Relaxed structures from a DFT study of interstitial Mo in Sb2Se3 (Pnma)

They can include metastable forms and reference structures, such as a clean host or a free molecule. Learned potentials proposed many of the starting structures, and made any amorphous part.

A periodic cell (MoSb48Se72, charge -4), relaxed in r2SCAN+rVV10:
121
Lattice="0 11.9659 11.609 0 11.9659 -11.609 -12.0115 0 11.609" pbc="T T T"
Se -0.652 11.056 -7.307
Mo -0.031 13.508 -6.218
Sb -1.183 15.999 -5.469
Sb -1.697 8.978 -5.287
Sb -2.494 13.028 -5.182
Sb -6.282 10.973 -3.855
Se -2.488 6.98 -3.513
Se -2.52 10.944 -3.416
Se -2.65 14.976 -3.312
Se -8.453 10.967 -2.297
Sb -0.346 2.99 -2.058
Sb -0.278 11.046 -2.043
Sb -0.5 18.961 -1.953
Sb -0.36 14.869 -1.923
Sb -0.29 6.98 -1.833
Se -5.293 9.042 -1.484
Se -5.321 12.967 -1.479
Se -5.371 16.894 -1.478
Se -1.513 4.899 -0.623
Se -1.553 21.028 -0.556
Se -1.545 8.821 -0.489
Se -1.494 12.903 -0.48
Sb -7.733 12.958 -0.472
Sb -7.708 9.002 -0.435
Se -1.662 17.204 -0.411
Sb -4.201 7.045 0.428
Sb -4.256 18.88 0.427
Se -10.302 10.774 0.47
Sb -4.23 10.983 0.456
Sb -4.256 14.932 0.476
Se -6.62 7.03 1.469
Se -6.628 10.987 1.49
Se -6.655 14.94 1.503
Sb -11.727 12.885 1.785
Se -3.504 5.03 2.227
Se -3.513 20.895 2.248
Se -3.477 8.991 2.283
Se -3.496 12.969 2.311
Se -3.532 16.947 2.291
Se -1.061 2.765 3.34
Se -9.366 8.934 3.51
Se -9.764 13.089 3.672
Se -9.522 16.808 3.659
Sb -5.696 5.035 3.776
Sb -5.672 8.961 3.826
Sb -5.706 20.886 3.803
Sb -5.684 12.957 3.863
Sb -5.688 16.948 3.876
Se -0.612 6.818 4.29
Se -0.621 10.957 4.265
Se -0.633 14.976 4.333
Se -0.626 19.002 4.371
Se -4.496 3.013 5.103
Se -4.49 22.879 5.116
Se -4.457 6.985 5.154
Sb -10.183 7.082 5.239
Se -4.479 10.963 5.186
Se -4.472 14.951 5.188
Se -4.443 18.945 5.167
Sb -10.265 18.966 5.32
Sb -10.365 11.267 5.561
Sb -9.975 15.105 5.841
Sb -1.715 12.862 6.18
Sb -1.771 8.693 6.294
Sb -1.699 16.96 6.295
Se -7.507 0.98 6.409
Se -7.5 4.969 6.417
Se -7.478 20.932 6.444
Se -7.523 8.94 6.466
Se -7.501 12.941 6.485
Se -7.409 17.025 6.519
Se -11.346 4.966 7.346
Se -11.357 9.043 7.398
Se -11.171 16.936 7.599
Sb -6.326 2.979 7.762
Sb -6.296 6.972 7.797
Sb -6.32 10.922 7.835
Sb -6.285 14.952 7.848
Sb -6.201 18.996 7.828
Se -11.272 13.097 7.945
Se -2.558 6.871 8.029
Se -2.504 10.901 8
Se -2.526 14.905 8.025
Se -8.499 2.959 9.315
Se -8.505 6.916 9.325
Se -8.433 18.968 9.343
Se -8.516 10.94 9.367
Se -8.469 14.986 9.387
Sb -0.364 10.928 9.615
Se -5.379 8.906 10.09
Se -5.365 12.938 10.11
Se -5.299 16.959 10.117
Se -1.551 12.934 10.932
Sb -7.755 4.971 11.185
Sb -7.793 8.869 11.176
Sb -7.752 12.925 11.155
Sb -7.699 16.997 11.156
Sb -4.302 10.875 12.042
Se -10.382 7.111 12.114
Sb -4.234 14.957 12.077
Se -10.439 2.89 12.163
Se -10.434 18.872 12.164
Se -10.424 10.989 12.305
Se -10.438 14.966 12.262
Se -6.704 6.914 13.081
Se -6.696 10.911 13.092
Se -6.622 14.956 13.115
Sb -11.656 8.897 13.498
Sb -11.691 16.97 13.494
Sb -11.633 12.942 13.648
Sb -11.486 20.937 13.553
Sb -11.652 4.76 13.729
Se -3.543 12.859 13.82
Se -9.46 8.928 15.161
Se -9.442 12.994 15.196
Se -9.495 16.966 15.168
Sb -5.703 12.94 15.397
Sb -10.278 10.956 16.952
Sb -10.27 15.009 16.998
Se -11.363 8.928 18.854
Se -11.361 12.921 18.873

A periodic cell (MoSb48Se72, charge +6), relaxed in r2SCAN+rVV10:
121
Lattice="0 11.9659 11.609 0 11.9659 -11.609 -12.0115 0 11.609" pbc="T T T"
Sb -0.03 12.967 -10.183
Se -0.6 10.975 -7.26
Se -0.597 14.954 -7.259
Sb -1.787 9.056 -5.378
Sb -1.749 12.975 -5.388
Sb -6.266 10.939 -4.102
Se -2.539 10.965 -3.595
Se -2.544 14.971 -3.593
Se -2.525 7.034 -3.514
Sb -0.267 3.07 -2.221
Sb -0.372 6.972 -1.868
Sb -0.377 10.973 -1.931
Sb -0.381 14.956 -1.93
Sb -0.365 18.953 -1.863
Se -5.366 12.969 -1.766
Se -5.429 16.883 -1.551
Se -5.424 9.056 -1.523
Sb -7.85 12.968 -1.212
Se -1.645 12.962 -0.668
Se -1.442 4.92 -0.625
Sb -7.813 8.911 -0.562
Se -1.609 9.013 -0.595
Se -1.611 16.918 -0.594
Se -1.439 21.008 -0.63
Sb -4.311 7.101 0.384
Sb -4.343 11.073 0.416
Sb -4.359 14.867 0.424
Sb -4.32 18.831 0.377
Se -10.251 11.219 0.681
Se -6.721 7.085 1.418
Se -6.883 11.077 1.48
Se -6.896 14.874 1.471
Mo -8.469 12.962 1.579
Se -3.476 5.09 2.194
Se -3.636 9.124 2.197
Se -3.648 16.821 2.2
Se -3.488 20.83 2.19
Se -3.682 12.977 2.251
Se -9.416 8.961 3.599
Se -9.401 16.964 3.6
Sb -5.658 5.06 3.733
Se -9.342 12.971 3.706
Sb -5.66 20.878 3.74
Sb -5.726 9.04 3.943
Sb -5.728 16.909 3.951
Se -0.593 6.939 4.116
Se -0.593 18.991 4.11
Sb -5.745 12.978 4.215
Se -0.673 10.95 4.304
Se -0.673 14.973 4.298
Se -4.48 3.051 5.084
Se -4.472 7.068 5.137
Se -4.469 18.873 5.148
Se -4.474 22.874 5.084
Sb -10.21 6.88 5.205
Sb -10.204 19.033 5.189
Se -4.422 10.965 5.27
Se -4.422 14.987 5.276
Sb -10.357 10.783 5.627
Sb -10.365 15.137 5.639
Sb -1.682 12.963 6.047
Sb -1.782 4.924 6.241
Se -7.545 5.055 6.321
Se -7.551 20.877 6.326
Sb -1.799 8.937 6.383
Sb -1.809 16.984 6.381
Se -7.544 8.983 6.48
Se -7.502 12.973 6.525
Se -7.552 16.954 6.5
Se -11.391 5.026 7.318
Se -11.371 8.909 7.268
Se -11.371 12.967 7.314
Se -11.368 17.02 7.277
Sb -6.264 3.021 7.502
Sb -6.341 6.969 7.766
Sb -6.34 18.961 7.764
Sb -6.343 10.946 7.93
Sb -6.339 14.984 7.938
Se -2.513 10.964 8.034
Se -2.518 14.966 8.04
Se -2.529 6.923 8.098
Se -8.614 3.064 9.023
Se -8.607 22.856 9.035
Se -8.569 7.012 9.307
Se -8.561 18.931 9.328
Sb -0.255 10.87 9.369
Se -8.555 10.988 9.384
Se -8.551 14.951 9.392
Se -5.397 8.956 10.113
Se -5.368 12.964 10.118
Se -5.393 16.98 10.12
Se -1.509 12.969 10.813
Sb -7.817 5.058 11.025
Sb -7.769 8.969 11.202
Sb -7.756 12.963 11.181
Sb -7.76 16.957 11.219
Sb -4.241 10.91 12.031
Sb -4.238 15.023 12.036
Se -10.534 11.021 12.176
Se -10.535 14.904 12.176
Se -10.262 2.763 12.292
Se -10.539 7.002 12.262
Se -10.55 18.923 12.265
Se -6.73 6.882 13.011
Se -6.619 10.931 13.114
Se -6.62 14.992 13.12
Sb -11.73 9.02 13.517
Sb -11.735 16.9 13.519
Sb -11.754 12.962 13.575
Sb -11.644 5.086 13.835
Se -3.437 12.963 13.811
Sb -11.661 20.832 13.845
Se -9.489 9.047 15.049
Se -9.527 12.966 15.086
Se -9.495 16.877 15.054
Sb -5.643 12.964 15.304
Sb -10.261 10.994 16.879
Sb -10.269 14.94 16.89
Se -7.494 12.959 17.852
Se -11.385 8.944 18.941
Se -11.386 12.964 18.864

A periodic cell (MoSb48Se72, charge -3, atomic moments summing to 0.9 μB), relaxed in r2SCAN+rVV10:
121
Lattice="0 11.9659 11.609 0 11.9659 -11.609 -12.0115 0 11.609" pbc="T T T"
Se -0.675 11.07 -7.221
Mo -0.097 13.479 -6.237
Sb -1.219 16.005 -5.477
Sb -1.695 8.982 -5.268
Sb -2.562 13.017 -5.119
Sb -6.269 10.97 -3.844
Se -2.483 6.967 -3.5
Se -2.518 10.949 -3.387
Se -2.626 14.988 -3.284
Se -8.45 10.971 -2.3
Sb -0.337 3.003 -2.068
Sb -0.265 10.997 -1.957
Sb -0.291 6.974 -1.875
Sb -0.312 14.831 -1.945
Sb -0.491 18.948 -1.946
Se -5.296 9.03 -1.496
Se -5.313 12.967 -1.477
Se -5.358 16.894 -1.478
Se -1.502 4.92 -0.618
Se -1.537 21.013 -0.568
Se -1.507 8.895 -0.539
Sb -7.712 9.002 -0.454
Se -1.477 12.91 -0.487
Sb -7.72 12.956 -0.465
Se -1.619 17.146 -0.433
Sb -4.214 7.025 0.432
Sb -4.239 18.87 0.434
Se -10.299 10.78 0.46
Sb -4.23 10.973 0.454
Sb -4.244 14.929 0.482
Se -6.616 7.022 1.466
Se -6.623 10.975 1.491
Se -6.642 14.937 1.508
Sb -11.761 12.894 1.754
Se -3.498 5.025 2.221
Se -3.495 20.892 2.248
Se -3.463 8.982 2.273
Se -3.483 12.957 2.304
Se -3.507 16.938 2.297
Se -1.073 2.766 3.345
Se -9.391 8.969 3.548
Se -9.778 13.08 3.647
Se -9.518 16.777 3.695
Sb -5.68 5.039 3.782
Sb -5.649 8.958 3.832
Sb -5.683 20.876 3.806
Sb -5.672 12.947 3.853
Sb -5.67 16.94 3.873
Se -0.586 6.83 4.276
Se -0.595 10.959 4.267
Se -0.619 14.973 4.329
Se -0.628 19.018 4.382
Se -4.492 3.012 5.115
Se -4.48 22.874 5.126
Se -4.44 6.979 5.161
Se -4.462 10.957 5.186
Se -4.467 14.939 5.192
Se -4.431 18.938 5.175
Sb -10.195 7.078 5.275
Sb -10.249 18.945 5.341
Sb -10.309 11.242 5.503
Sb -9.978 15.065 5.862
Sb -1.705 12.859 6.191
Sb -1.757 8.711 6.302
Sb -1.695 16.959 6.278
Se -7.494 0.979 6.41
Se -7.495 4.968 6.417
Se -7.468 20.932 6.446
Se -7.507 8.936 6.462
Se -7.489 12.924 6.479
Se -7.406 17.01 6.509
Se -11.348 4.975 7.353
Se -11.354 9.039 7.412
Se -11.172 16.933 7.54
Sb -6.322 2.978 7.765
Sb -6.296 6.961 7.803
Sb -6.305 10.915 7.83
Sb -6.286 14.941 7.843
Sb -6.216 18.987 7.831
Se -11.24 13.071 7.86
Se -2.538 6.875 8.029
Se -2.491 10.897 8.01
Se -2.517 14.908 8.023
Se -8.488 2.962 9.323
Se -8.507 6.916 9.33
Se -8.443 18.956 9.342
Se -8.499 10.93 9.372
Se -8.473 14.972 9.388
Sb -0.332 10.925 9.61
Se -5.373 8.9 10.101
Se -5.358 12.933 10.114
Se -5.304 16.95 10.116
Se -1.539 12.937 10.92
Sb -7.742 4.977 11.18
Sb -7.773 8.877 11.178
Sb -7.743 12.917 11.163
Sb -7.7 16.973 11.156
Sb -4.289 10.878 12.047
Sb -4.236 14.949 12.067
Se -10.437 2.886 12.174
Se -10.388 7.031 12.184
Se -10.424 18.902 12.197
Se -10.413 10.973 12.311
Se -10.427 14.979 12.281
Se -6.676 6.913 13.086
Se -6.685 10.906 13.092
Se -6.619 14.948 13.114
Sb -11.687 16.968 13.512
Sb -11.492 20.944 13.533
Sb -11.613 8.874 13.57
Sb -11.636 4.789 13.708
Sb -11.615 12.939 13.662
Se -3.536 12.861 13.818
Se -9.431 8.925 15.174
Se -9.432 12.99 15.209
Se -9.484 16.991 15.173
Sb -5.692 12.934 15.409
Sb -10.262 10.948 16.981
Sb -10.25 15.016 16.985
Se -11.347 8.921 18.871
Se -11.346 12.929 18.877

A periodic cell (MoSb48Se72, charge -1, atomic moments summing to 0.8 μB), relaxed in r2SCAN+rVV10:
121
Lattice="0 11.9659 11.609 0 11.9659 -11.609 -12.0115 0 11.609" pbc="T T T"
Se -0.648 10.933 -7.271
Se -0.657 14.948 -7.285
Sb -1.742 8.94 -5.332
Sb -1.734 12.948 -5.344
Sb -6.275 10.937 -3.762
Se -2.532 7.001 -3.476
Se -2.506 10.939 -3.532
Se -2.501 14.933 -3.52
Se -8.465 10.927 -2.197
Sb -0.323 14.87 -1.964
Sb -0.345 10.948 -1.949
Sb -0.356 7.006 -1.799
Sb -0.401 18.85 -1.802
Se -5.359 16.952 -1.452
Se -5.33 8.939 -1.44
Se -5.328 12.931 -1.437
Se -1.525 4.978 -0.612
Se -1.566 9.023 -0.557
Se -1.519 12.916 -0.59
Se -1.515 16.785 -0.554
Sb -7.714 8.93 -0.402
Sb -7.718 12.922 -0.401
Se -1.661 20.478 -0.249
Sb -4.235 6.964 0.494
Sb -4.242 10.96 0.516
Sb -4.261 14.985 0.512
Sb -4.227 19.021 0.519
Se -10.479 10.965 0.688
Se -6.621 6.937 1.535
Se -6.633 10.942 1.548
Se -6.643 14.949 1.556
Sb -11.739 12.888 2.08
Se -3.449 4.967 2.299
Se -3.478 8.94 2.312
Se -3.466 12.962 2.307
Se -3.503 16.972 2.313
Se -3.531 20.951 2.333
Se -9.472 8.973 3.56
Se -9.523 12.947 3.57
Se -9.51 16.943 3.585
Sb -5.664 12.949 3.849
Sb -5.73 16.98 3.809
Sb -5.62 4.989 3.868
Sb -5.663 8.958 3.881
Sb -5.712 20.933 3.857
Se -0.642 18.927 4.277
Se -0.636 7.015 4.363
Se -0.672 14.919 4.424
Se -0.578 11.065 4.541
Se -4.419 2.983 5.204
Se -4.447 6.97 5.232
Se -4.466 10.932 5.209
Se -4.544 15.007 5.16
Se -4.524 18.943 5.212
Se -4.45 22.902 5.203
Sb -10.269 7.012 5.339
Sb -10.263 10.935 5.381
Sb -10.294 14.963 5.398
Sb -10.259 18.988 5.416
Sb -1.74 5.05 6.34
Sb -1.954 13.123 6.288
Sb -1.669 9.159 6.384
Se -7.54 12.943 6.439
Sb -1.849 16.925 6.414
Se -7.366 0.984 6.454
Se -7.506 4.947 6.489
Se -7.533 8.956 6.48
Se -7.574 16.944 6.465
Se -7.54 20.937 6.509
Se -11.414 5.032 7.254
Se -11.358 8.948 7.294
Se -11.365 12.93 7.308
Se -11.352 16.93 7.324
Sb -6.216 3.002 7.817
Sb -6.358 10.953 7.83
Sb -6.353 14.945 7.777
Sb -6.353 18.918 7.815
Sb -6.35 6.965 7.863
Se -2.503 6.997 8.148
Se -2.425 11.119 8.222
Se -2.662 14.96 8.201
Mo -0.652 13.364 8.682
Se -8.409 2.964 9.402
Se -8.532 6.962 9.405
Se -8.525 10.975 9.387
Se -8.511 14.937 9.38
Se -8.519 18.925 9.406
Sb -11.466 3.632 9.884
Sb -0.245 10.966 9.963
Se -5.357 8.973 10.133
Se -5.341 16.916 10.142
Se -5.341 12.959 10.159
Se -1.602 12.881 11.078
Sb -7.743 4.996 11.205
Sb -7.715 8.967 11.245
Sb -7.741 12.938 11.2
Sb -7.72 16.912 11.199
Sb -4.241 11.028 12.065
Sb -4.241 14.954 12.079
Se -10.546 7.014 12.298
Se -10.44 10.96 12.291
Se -10.442 14.9 12.27
Se -10.43 18.864 12.343
Se -10.504 2.95 12.368
Se -6.648 10.973 13.128
Se -6.621 14.941 13.137
Se -6.704 7.011 13.154
Sb -11.661 16.887 13.623
Sb -11.735 20.826 13.637
Sb -11.728 5.038 13.733
Sb -11.639 9.017 13.714
Sb -11.593 12.944 13.668
Se -3.471 12.955 13.902
Se -9.464 8.949 15.212
Se -9.448 12.976 15.249
Se -9.469 16.916 15.185
Sb -5.64 12.952 15.497
Sb -10.267 15.006 16.996
Sb -10.185 10.998 17.154
Se -11.287 8.99 18.979
Se -10.618 12.979 19.179

A periodic cell (MoSb48Se72, charge +1, atomic moments summing to 1 μB), relaxed in r2SCAN+rVV10:
121
Lattice="0 11.9659 11.609 0 11.9659 -11.609 -12.0115 0 11.609" pbc="T T T"
Se -0.664 10.94 -7.226
Se -0.66 14.978 -7.219
Sb -1.775 8.972 -5.337
Sb -1.757 12.972 -5.326
Sb -6.284 10.934 -4.023
Se -2.542 6.935 -3.519
Se -2.558 10.945 -3.542
Se -2.554 14.981 -3.543
Sb -0.354 2.965 -2.09
Sb -0.369 6.935 -1.954
Sb -0.379 10.947 -1.954
Sb -0.374 14.965 -1.954
Sb -0.366 18.984 -1.949
Se -5.353 12.957 -1.747
Se -5.393 9.026 -1.532
Se -5.402 16.889 -1.545
Sb -7.877 12.956 -1.149
Se -1.455 4.907 -0.59
Se -1.562 8.937 -0.607
Se -1.576 12.959 -0.634
Se -1.559 16.979 -0.61
Se -1.459 21.011 -0.588
Sb -7.763 8.921 -0.492
Sb -4.277 7.043 0.391
Sb -4.39 11.047 0.427
Sb -4.386 14.882 0.439
Sb -4.29 18.878 0.378
Se -10.319 11.152 0.639
Mo -8.47 12.961 1.315
Se -6.695 7.041 1.405
Se -6.783 11.027 1.654
Se -6.781 14.895 1.662
Sb -11.785 12.962 1.96
Se -3.477 5.05 2.193
Se -3.592 9.063 2.194
Se -3.592 16.862 2.191
Se -3.481 20.862 2.184
Se -3.513 12.964 2.254
Se -9.443 8.978 3.615
Se -9.626 12.96 3.637
Se -9.439 16.941 3.617
Sb -5.634 5.04 3.778
Sb -5.632 20.881 3.779
Sb -5.711 9.025 3.868
Sb -5.666 12.965 3.86
Sb -5.711 16.91 3.874
Se -0.635 6.96 4.286
Se -0.644 10.954 4.27
Se -0.648 14.964 4.272
Se -0.639 18.962 4.282
Se -4.459 3.016 5.084
Se -4.438 7.013 5.146
Se -4.428 18.912 5.149
Se -4.455 22.894 5.083
Se -4.465 10.944 5.22
Se -4.463 14.98 5.212
Sb -10.278 6.941 5.354
Sb -10.271 18.988 5.353
Sb -10.31 10.886 5.486
Sb -10.303 15.038 5.485
Sb -1.744 8.94 6.234
Sb -1.742 12.961 6.168
Sb -1.747 16.977 6.228
Se -7.478 0.985 6.272
Se -7.52 5.045 6.33
Sb -1.766 4.989 6.264
Se -7.515 20.861 6.334
Se -7.558 12.963 6.432
Se -7.554 8.977 6.464
Se -7.544 16.937 6.468
Se -11.375 4.971 7.289
Se -11.389 8.934 7.317
Se -11.386 16.988 7.32
Se -11.395 12.959 7.351
Sb -6.285 3.008 7.583
Sb -6.328 6.979 7.76
Sb -6.356 10.978 7.794
Sb -6.352 14.931 7.806
Sb -6.324 18.929 7.768
Se -2.518 10.974 8.026
Se -2.526 14.945 8.024
Se -2.535 7.013 8.091
Se -8.597 3.055 9.021
Se -8.593 22.845 9.032
Se -8.536 6.967 9.32
Se -8.547 10.982 9.348
Se -8.526 18.949 9.329
Se -8.541 14.942 9.352
Sb -0.354 10.983 9.528
Se -5.378 8.96 10.088
Se -5.366 12.957 10.116
Se -5.367 16.953 10.094
Se -1.513 12.96 10.954
Sb -7.77 5.034 11.104
Sb -7.765 8.983 11.144
Sb -7.76 12.956 11.157
Sb -7.752 16.934 11.152
Sb -4.253 10.935 12.01
Sb -4.247 14.983 12.011
Se -10.318 2.808 12.243
Se -10.461 6.935 12.243
Se -10.509 10.954 12.215
Se -10.502 14.967 12.213
Se -10.459 18.983 12.245
Se -6.709 6.908 12.998
Se -6.638 10.939 13.081
Se -6.631 14.974 13.088
Sb -11.562 4.934 13.641
Sb -11.671 8.943 13.578
Sb -11.69 12.964 13.566
Sb -11.668 16.983 13.57
Sb -11.569 20.988 13.652
Se -3.449 12.953 13.806
Se -9.486 8.973 15.131
Se -9.503 12.963 15.116
Se -9.49 16.95 15.132
Sb -5.651 12.961 15.317
Sb -10.267 10.974 16.923
Sb -10.274 14.96 16.929
Se -11.374 8.986 18.901
Se -11.387 12.958 18.855

A periodic cell (MoSb48Se72, charge +3, atomic moments summing to 2.5 μB), relaxed in r2SCAN+rVV10:
121
Lattice="0 11.9659 11.609 0 11.9659 -11.609 -12.0115 0 11.609" pbc="T T T"
Se -0.638 10.934 -7.22
Se -0.635 14.972 -7.21
Sb -1.782 8.975 -5.311
Sb -1.76 12.96 -5.312
Sb -6.282 10.922 -4.07
Se -2.557 14.983 -3.551
Se -2.526 6.953 -3.494
Se -2.561 10.926 -3.543
Sb -0.349 2.955 -2.052
Sb -0.361 6.919 -1.886
Sb -0.374 10.946 -1.927
Sb -0.375 14.966 -1.927
Sb -0.36 18.984 -1.894
Se -5.337 12.955 -1.756
Se -5.424 9.024 -1.504
Se -5.419 16.887 -1.51
Sb -7.814 12.955 -1.24
Se -1.613 12.958 -0.65
Se -1.474 4.893 -0.575
Se -1.578 8.941 -0.595
Se -1.581 16.969 -0.598
Se -1.477 21.008 -0.583
Sb -7.799 8.899 -0.472
Sb -4.309 7.062 0.379
Sb -4.311 18.859 0.379
Sb -4.392 11.038 0.5
Sb -4.388 14.881 0.515
Se -10.362 11.149 0.694
Se -6.713 7.036 1.428
Mo -8.498 12.955 1.373
Se -6.818 10.98 1.585
Se -6.816 14.934 1.592
Sb -11.784 12.954 2.041
Se -3.484 5.063 2.21
Se -3.599 9.062 2.22
Se -3.601 16.86 2.226
Se -3.486 20.849 2.21
Se -3.55 12.958 2.308
Se -9.405 8.979 3.633
Se -9.409 16.935 3.634
Se -9.6 12.951 3.686
Sb -5.643 5.04 3.775
Sb -5.641 20.878 3.78
Sb -5.711 8.993 3.928
Sb -5.712 16.93 3.936
Sb -5.687 12.961 3.992
Se -0.596 6.924 4.189
Se -0.595 18.986 4.183
Se -0.662 10.954 4.294
Se -0.666 14.962 4.287
Se -4.483 3.026 5.11
Se -4.48 22.882 5.111
Se -4.446 7.019 5.173
Se -4.457 10.95 5.241
Se -4.458 14.967 5.241
Se -4.439 18.9 5.175
Sb -10.252 6.891 5.317
Sb -10.249 19.028 5.315
Sb -10.32 10.83 5.567
Sb -10.311 15.079 5.564
Sb -1.702 12.954 6.114
Sb -1.779 4.979 6.289
Sb -1.764 8.963 6.322
Sb -1.772 16.934 6.332
Se -7.546 5.058 6.353
Se -7.547 20.85 6.354
Se -7.535 8.98 6.485
Se -7.528 12.959 6.465
Se -7.535 16.927 6.485
Se -11.363 4.988 7.274
Se -11.377 8.906 7.312
Se -11.374 16.999 7.302
Se -11.394 12.954 7.364
Sb -6.276 3.017 7.534
Sb -6.338 6.97 7.799
Sb -6.344 18.931 7.802
Sb -6.348 10.973 7.854
Sb -6.345 14.934 7.862
Se -2.512 10.96 8.031
Se -2.524 14.95 8.043
Se -2.531 6.991 8.113
Se -8.602 3.059 9.049
Se -8.606 22.846 9.052
Se -8.545 6.998 9.342
Se -8.55 18.913 9.347
Se -8.544 10.981 9.372
Se -8.544 14.929 9.373
Sb -0.348 10.978 9.556
Se -5.382 8.961 10.125
Se -5.362 12.956 10.139
Se -5.382 16.952 10.126
Se -1.53 12.954 10.943
Sb -7.792 5.043 11.126
Sb -7.767 8.974 11.18
Sb -7.754 12.952 11.175
Sb -7.769 16.932 11.18
Sb -4.246 10.925 12.048
Sb -4.244 14.994 12.05
Se -10.527 10.977 12.195
Se -10.525 14.934 12.192
Se -10.368 2.798 12.297
Se -10.499 6.962 12.271
Se -10.502 18.952 12.27
Se -6.716 6.906 13.03
Se -6.623 10.941 13.13
Se -6.622 14.972 13.133
Sb -11.704 8.974 13.572
Sb -11.722 12.96 13.566
Sb -11.699 16.943 13.57
Sb -11.589 5.012 13.781
Se -3.439 12.956 13.84
Sb -11.595 20.895 13.8
Se -9.489 9.006 15.102
Se -9.514 12.959 15.096
Se -9.491 16.905 15.109
Sb -5.659 12.958 15.3
Sb -10.265 10.986 16.911
Sb -10.277 14.935 16.917
Se -7.501 12.953 17.887
Se -11.362 8.964 18.887
Se -11.381 12.952 18.859

A periodic cell (MoSb48Se72, charge +5, atomic moments summing to 0.9 μB), relaxed in r2SCAN+rVV10:
121
Lattice="0 11.9659 11.609 0 11.9659 -11.609 -12.0115 0 11.609" pbc="T T T"
Sb -0.066 12.967 -10.191
Se -0.595 10.973 -7.258
Se -0.59 14.948 -7.255
Sb -1.794 9.053 -5.376
Sb -1.754 12.973 -5.375
Sb -6.301 10.93 -4.073
Se -2.542 10.962 -3.589
Se -2.544 14.969 -3.59
Se -2.521 7.024 -3.525
Sb -0.281 3.067 -2.239
Sb -0.37 6.963 -1.873
Sb -0.374 10.967 -1.928
Sb -0.375 14.955 -1.93
Sb -0.36 18.953 -1.867
Se -5.391 12.961 -1.761
Se -5.454 9.036 -1.516
Se -5.454 16.88 -1.547
Sb -7.864 12.955 -1.179
Se -1.635 12.961 -0.672
Se -1.447 4.908 -0.636
Se -1.608 8.997 -0.604
Se -1.609 16.927 -0.604
Se -1.447 21.012 -0.645
Sb -7.846 8.882 -0.539
Sb -4.329 7.077 0.361
Sb -4.335 18.837 0.353
Sb -4.411 11.066 0.471
Sb -4.412 14.86 0.467
Se -10.287 11.21 0.691
Se -6.729 7.051 1.41
Se -6.889 11.024 1.509
Se -6.893 14.908 1.495
Mo -8.56 12.965 1.605
Se -3.479 5.072 2.184
Se -3.632 9.094 2.188
Se -3.637 16.834 2.189
Se -3.492 20.833 2.175
Se -3.565 12.971 2.274
Se -9.428 8.963 3.596
Se -9.412 16.96 3.6
Sb -5.652 5.039 3.736
Sb -5.653 20.882 3.741
Se -9.357 12.968 3.755
Sb -5.723 9.012 3.919
Sb -5.725 16.918 3.924
Se -0.596 6.942 4.125
Sb -5.656 12.968 4.05
Se -0.597 18.984 4.116
Se -0.669 10.953 4.289
Se -0.67 14.969 4.282
Se -4.484 3.031 5.091
Se -4.468 7.038 5.135
Se -4.465 18.883 5.142
Se -4.48 22.874 5.092
Sb -10.212 6.876 5.208
Se -4.431 10.947 5.239
Se -4.431 14.986 5.242
Sb -10.204 19.035 5.198
Sb -10.354 10.776 5.633
Sb -10.359 15.137 5.651
Sb -1.692 12.959 6.027
Sb -1.787 4.923 6.237
Se -7.556 5.048 6.322
Se -7.558 20.864 6.328
Sb -1.801 8.94 6.352
Se -7.544 8.982 6.449
Sb -1.808 16.975 6.356
Se -7.495 12.964 6.46
Se -7.546 16.935 6.464
Se -11.39 5.017 7.296
Se -11.379 8.898 7.269
Se -11.372 12.965 7.319
Se -11.375 17.024 7.277
Sb -6.301 3.007 7.529
Sb -6.359 6.967 7.767
Sb -6.357 18.942 7.77
Sb -6.353 10.958 7.867
Sb -6.346 14.953 7.873
Se -2.519 10.965 8.012
Se -2.53 14.962 8.019
Se -2.52 6.93 8.083
Se -8.63 3.048 9.039
Se -8.628 22.855 9.047
Se -8.577 7.019 9.294
Se -8.569 18.898 9.313
Sb -0.267 10.874 9.357
Se -8.556 10.985 9.35
Se -8.55 14.932 9.357
Se -5.396 8.954 10.097
Se -5.364 12.956 10.099
Se -5.395 16.964 10.104
Se -1.529 12.97 10.789
Sb -7.843 5.065 11.045
Sb -7.774 8.974 11.168
Sb -7.751 12.952 11.152
Sb -7.77 16.93 11.18
Sb -4.252 10.909 12.018
Sb -4.249 15.009 12.026
Se -10.526 11.007 12.166
Se -10.526 14.912 12.167
Se -10.292 2.768 12.301
Se -10.542 6.988 12.263
Se -10.553 18.934 12.264
Se -6.736 6.898 13.004
Se -6.628 10.931 13.098
Se -6.626 14.972 13.106
Sb -11.731 9.012 13.509
Sb -11.748 12.961 13.547
Sb -11.736 16.905 13.51
Sb -11.655 5.074 13.841
Se -3.45 12.956 13.802
Sb -11.677 20.841 13.851
Se -9.491 9.039 15.045
Se -9.497 16.88 15.047
Se -9.529 12.963 15.076
Sb -5.651 12.957 15.308
Sb -10.258 10.99 16.874
Sb -10.267 14.938 16.88
Se -7.507 12.947 17.852
Se -11.395 12.96 18.843
Se -11.389 8.952 18.919
